Computed values

crystal  space group  case  method  result  measured
Hg2Zn2TeS3  C2, monoclinic  -  strained cells' stresses (r2SCAN+rVV10)  longitudinal modulus used as AMSET input 91 GPa  -
calcium chromium fluoride CaCrF6  R-3, rhombohedral  -  r2SCANh  ΔEf -3.35 eV/atom  -
karrooite (MgTi2O5)  Cmcm, orthorhombic  -  HSE06, on the structure from r2SCAN+rVV10, of the electrons alone, at long wavelengths  birefringence Δn calculated with HSE06 0.108; n_HSE06 2.073  refractive index 2.19 (at 589 nm, middle principal value)
Sr4CaO5  R-3m  -  r2SCAN  atomic volume 16.5 Å³ per atom  -
Ti2NbSn  P42/mmc  -  r2SCAN  ΔEf -0.28 eV/atom  -
Na2Si2O5  Ccc2, orthorhombic  -  HSE06  atomic volume 13.8 Å³ per atom  Na2Si2O5 (P21/c): volume 13.64 Å³/atom (diffraction)
hafnium germanide Hf5Ge4  P21/c, monoclinic  -  r2SCAN  atomic volume 18.6 Å³ per atom  -
Ba2Au7In12  P-6  (21-31) surface  r2SCAN  surface energy γ 0.56 J/m2  -
Rb2HgAsBr6  Fm-3m  (311) surface  r2SCAN+rVV10  surface energy γ 0.12 J/m2  -
W3Al2C  P4132  (211) surface  r2SCAN  work function 4.18 eV  -
double perovskite Gd2ZnTiO6  -  -  r2SCAN+U  maximum local magnetic moment 6.85 μB; μ_0M_s 0.00 T; energy of the lowest non-ferromagnetic order relative to the ferromagnetic state -2 meV per magnetic atom  -
SrPbGeO5  P-1, triclinic  -  HSE06  calculated minimum vertical gap between the valence and conduction bands 3.10 eV  -
Rb2GeS3  C2/m  temperature: 600, bands: hse06, carriers: holes, doping: 19  AMSET without the carriers' screening of phonons (r2SCAN's bands fitted to HSE06's, with spin-orbit coupling)  μp at 600 K from AMSET 0.0 cm2/V·s; second-best-axis μp at 600 K computed with AMSET 0.0 cm2/V·s; ratio of POP to total scattering rate for holes in the pristine crystal at T = 600 K 97 %; Fröhlich scattering rate for holes in the pristine material at 600 K 1782.0 per ps; AMSET-calculated mobility at 600 K for a hole concentration of 10¹⁹ cm⁻³ 0.0 cm2/V·s; σ (p = 10¹⁹ cm⁻³, 600 K, AMSET) 0.00 S/cm  -
GeSi7  P-43m, cubic  -  r2SCAN, of the electrons alone, at long wavelengths  birefringence δ 0.000; index of refraction (n) 3.470  -
yttrium iridium oxide Y5Ir2O12  C2/m, monoclinic  -  r2SCAN  maximum local magnetic moment 0.62 μB; μ_0M_s 0.00 T; energy of the lowest non-ferromagnetic order relative to the ferromagnetic state -3 meV per magnetic atom  -
Sc4PdZn3  P4/mmm  -  r2SCAN  rigidity modulus 47 GPa; modulus of elasticity 121 GPa  -